{"compound": "2H-barium nickel trioxide", "method": "r²SCAN+U+rVV10, without spin-orbit coupling, over all directions", "effective mass of electrons [m0]": 2.02}
{"compound": "orthorhombic Li₃SbS₄ (lithium tetrathioantimonate)", "space_group": "No. 31", "method": "r2SCAN meta-GGA", "effective mass of electrons [m0]": 0.99}
{"compound": "BaHfN2", "space_group": "P4/nmm", "method": "r²SCAN, without spin-orbit coupling, over all directions", "effective mass of electrons [m0]": 0.33}
{"compound": "orthorhombic ZnGeAsP", "space_group": "No. 24", "method": "r²SCAN+rVV10", "effective mass of electrons [m0]": 0.27}
{"compound": "CaSc2O4", "space_group": "Pnma", "method": "r²SCAN+rVV10", "effective mass of electrons [m0]": 1.04}
{"compound": "Zn2SnO4", "space_group": "P4122", "method": "r²SCAN+rVV10", "effective mass of electrons [m0]": 0.25, "lab value": "Zn2SnO4 (Fd-3m): electron mass 0.23 m_e"}
{"compound": "Ca2SnO4", "space_group": "Fd-3m", "method": "HSE06 with spin-orbit coupling where it matters, over all directions", "effective mass of electrons [m0]": 0.38}
{"compound": "beta-Ga2O3", "space_group": "C2/m", "method": "HSE06 with spin-orbit coupling where it matters, over all directions", "effective mass of electrons [m0]": 0.28, "lab value": "electron mass 0.28 m_e (beta, monoclinic)"}
{"compound": "LuAlO3", "space_group": "Pnma", "method": "HSE06 with spin-orbit coupling where it matters, over all directions", "effective mass of electrons [m0]": 0.43}
{"compound": "monoclinic Sn₂Ge₂O₇", "space_group": "No. 5", "method": "HSE06 with spin-orbit coupling where it matters, over all directions", "effective mass of electrons [m0]": 1.15}
{"compound": "tetragonal calcium cadmium selenide CaCdSe₂", "space_group": "No. 115", "method": "r²SCAN+rVV10, without spin-orbit coupling, over all directions", "effective mass of electrons [m0]": 0.23}
{"compound": "HgBe2S3", "space_group": "Fdd2", "method": "r²SCAN+rVV10", "effective mass of electrons [m0]": 0.38}
{"compound": "Ga2Si2O7", "space_group": "C2/c", "method": "r²SCAN+rVV10", "effective mass of electrons [m0]": 0.41}
{"compound": "monoclinic GeSiS₄", "space_group": "No. 14", "method": "r²SCAN, without spin-orbit coupling, over all directions", "effective mass of electrons [m0]": 0.64}
{"compound": "cubic actinium aluminum oxide AcAlO₃", "space_group": "No. 221", "method": "r²SCAN+rVV10", "effective mass of electrons [m0]": 0.45}
{"compound": "rhombohedral bismuth tin selenide Bi₂SnSe₄", "space_group": "No. 166", "method": "r²SCAN, over all directions", "effective mass of electrons [m0]": 0.19}
{"compound": "monoclinic SrTeO₃ (strontium tellurite)", "space_group": "No. 14", "method": "HSE06 with spin-orbit coupling where it matters, over all directions", "effective mass of electrons [m0]": 1.28}
{"compound": "monoclinic Bi₂WO₆ (bismuth tungsten oxide)", "space_group": "No. 12", "method": "r²SCAN, without spin-orbit coupling, over all directions", "effective mass of electrons [m0]": 2.19}
{"compound": "ZnAl2Te4", "space_group": "I-4", "system": "carriers: electrons", "method": "HSE06 with spin-orbit coupling where it matters, over all directions", "effective mass of electrons [m0]": 0.29}
{"compound": "hexagonal indium aluminum oxide InAlO₃", "space_group": "No. 194", "method": "r²SCAN+rVV10, without spin-orbit coupling, over all directions", "effective mass of electrons [m0]": 0.30}
{"compound": "CaSn4Te5", "space_group": "I4/mmm", "method": "r²SCAN, over all directions", "effective mass of electrons [m0]": 0.19}
{"compound": "rhombohedral MgSn(BO₃)₂", "space_group": "No. 148", "method": "HSE06 with spin-orbit coupling where it matters, over all directions", "effective mass of electrons [m0]": 0.70}
{"compound": "La2GaN3", "space_group": "C2/c", "method": "HSE06 with spin-orbit coupling where it matters, over all directions", "effective mass of electrons [m0]": 0.89}
{"compound": "Ca2ZnN2", "space_group": "I4/mmm", "method": "HSE06 with spin-orbit coupling where it matters, over all directions", "effective mass of electrons [m0]": 1.17}
{"compound": "Mg3ZnO4", "space_group": "Pm-3m", "method": "HSE06 with spin-orbit coupling where it matters, over all directions", "effective mass of electrons [m0]": 0.31}
{"compound": "orthorhombic indium aluminum nitride InAl₂N₃", "space_group": "No. 36", "method": "HSE06 with spin-orbit coupling where it matters, over all directions", "effective mass of electrons [m0]": 0.29}
{"compound": "trigonal LiAgSiF₆", "space_group": "No. 163", "method": "r²SCAN+rVV10", "effective mass of electrons [m0]": 0.65}
{"compound": "cubic zinc hafnium fluoride ZnHfF₆", "space_group": "No. 225", "method": "r²SCAN+rVV10", "effective mass of electrons [m0]": 0.59}
{"compound": "Bi2Te2O7", "space_group": "C2/m", "method": "HSE06 with spin-orbit coupling where it matters, over all directions", "effective mass of electrons [m0]": 1.21}
{"compound": "GaSb3O6", "space_group": "Cmc21", "method": "HSE06 with spin-orbit coupling where it matters, over all directions", "effective mass of electrons [m0]": 1.22}
{"compound": "tetragonal LiBS₂ (lithium metathioborate)", "space_group": "No. 122", "method": "r²SCAN+rVV10", "effective mass of electrons [m0]": 0.42}
{"compound": "trirutile magnesium antimonate", "method": "HSE06 with spin-orbit coupling where it matters, over all directions", "effective mass of electrons [m0]": 0.32}